Computed values

Ni4Te3SO4 [I4mm, #107], spin-polarized, FM
functional: DFT (PBEsol)
volume per atom: 16.3 Å³ per atom

HfZrW2Se2Te6 [Pm]
functional: vdW-DF
density of states within about 0.4 eV of the Fermi energy: 0.627 states/eV per atom

AgAlS2 [Amm2, #38]
functional: DFT (PBEsol)
volume per atom: 20.9 Å³ per atom
experiment: AgAlS2 (P3m1): volume = 18.14 Å³/atom (diffraction)

Hf4B3C [Pm-3m]
functional: DFT (r2SCAN)
optical reflectance for 589 nm light: 55.23 %
589 nm refractive index: 1.616
193 nm refractive index: 1.977
extinction coefficient κ (λ = 193 nm): 1.754

ordered Si0.5Ge0.5O2 [I-4, #82]
functional: rigid-ion Morse (force field)
remark: doubtful
longitudinal sound velocity vl (polycrystalline): 8.587 km s⁻¹
polycrystalline shear wave velocity: 4.122 km s⁻¹
Debye temperature from elastic wave velocities: 518.3 K

orthorhombic-I ZrO2, under +3% shear between [010] and [001]
functional: GW (G₀W₀@r2SCAN)
computed energy gap: 5.30 eV
experiment: unstrained ZrO2 (phase not stated): band gap = 5.8 eV

BaFeSeO6 [P312, #149]
functional: rSCAN
max. atomic spin moment ms: 1.789 Bohr magnetons

In3Al5As3Sb5 [R3m], on the lattice of Ga3Al5As3Sb5
functional: r2SCAN+D3(BJ)+SOC
remark: doubtful: the gap is so narrow that the bands may be crossed or inverted
computed energy gap: 0.09 eV

Ti4GaSn [P-6m2, #187], (0001) plane strained biaxially by -0.5%
functional: DFT (PBEsol)
volume per atom: 16.6 Å³ per atom

SnGe2C3Si2 [P1], +2.4% biaxial strain in the (001) plane, other dimensions held
functional: DFT (r2SCAN)
energy relative to the unstrained structure: 16.20 meV per atom
direction-averaged in-plane stress σip (positive for tension): 7.303 GPa

RbAu2As [Cmcm, #63]
functional: PET-MAD-S 1.6+D3(BJ) (machine-learned potential)
bulk modulus B: 26 GPa

C4H4O2 [P-1, #2]
functional: r2SCAN+D3(BJ)
remark: doubtful
conduction-band effective mass: 3.45 m0

Sc2PdNi3Al2 [P3m1, #156]
functional: DFT (PBEsol)
volume per atom: 14.8 Å³ per atom

ZrS [P4/nmm, #129], -1% [100] uniaxial strain
functional: DFT (PBEsol)
volume per atom: 17.3 Å³ per atom
experiment: unstrained ZrS (P4/nmm): volume = 19.88 Å³/atom (diffraction)

As2SeTe2 [R-3m]
functional: OFR2
computed energy gap: 0.49 eV
experiment: As2SeTe2 (amorphous): optical gap = 0.83 eV (298 K, glass; edge at 15% transmission, 0.178 cm thick (absorption about 8 cm-1), optical transmission)

AcMnTeO6 [P-31c]
functional: DFT (r2SCAN)
volume per atom: 14.2 Å³ per atom

Lu3TiO [P4/mmm, #123], at the lattice parameters of Gd3TiO
functional: DFT (PBEsol)
spin polarization P close to the Fermi level: 2.18 %

Nb2MnFeIr2Al2 [P-4m2, #115], (001) plane strained biaxially by -0.75%
functional: HISS
remark: doubtful: the cells may be in different spin or electronic states, so their differences needn't come from the stated change
density of states within about 0.2 eV of the Fermi energy: 0.107 states/eV per atom
spin polarization P close to the Fermi level: 98.87 %
max. atomic spin moment ms: 1.833 Bohr magnetons

AuInSb [I4mm, #107]
functional: DFT (PBEsol)
density of states within about 0.2 eV of the Fermi energy: 0.468 states/eV per atom
mean carrier speed at the Fermi energy: 8.399 10⁵ m/s

Tl4HClBr2 [P2/m, #10], at the lattice parameters of Cs4HClBr2
functional: DFT (PBEsol)
remark: doubtful
mh* (harmonic average over directions): 1.150 m0

C7H10O5 [P1]
functional: rVV10
remark: without LO-TO splitting
highest Γ-point phonon frequency: 3118 cm^-1

Zr6GeSb [Pm-3, #200]
functional: hybrid DFT (HSE06)
density of states within about 0.2 eV of the Fermi energy: 1.030 states/eV per atom

calcite-type AlBO3
functional: DFT (r2SCAN)
remark: doubtful: two programs disagree under PBEsol
193 nm refractive index: 1.912
extinction coefficient κ (λ = 193 nm): 0.000

Hf4S [Pm-3m, #221]
functional: DFT (PBEsol)
ΔHf: -0.44 eV/atom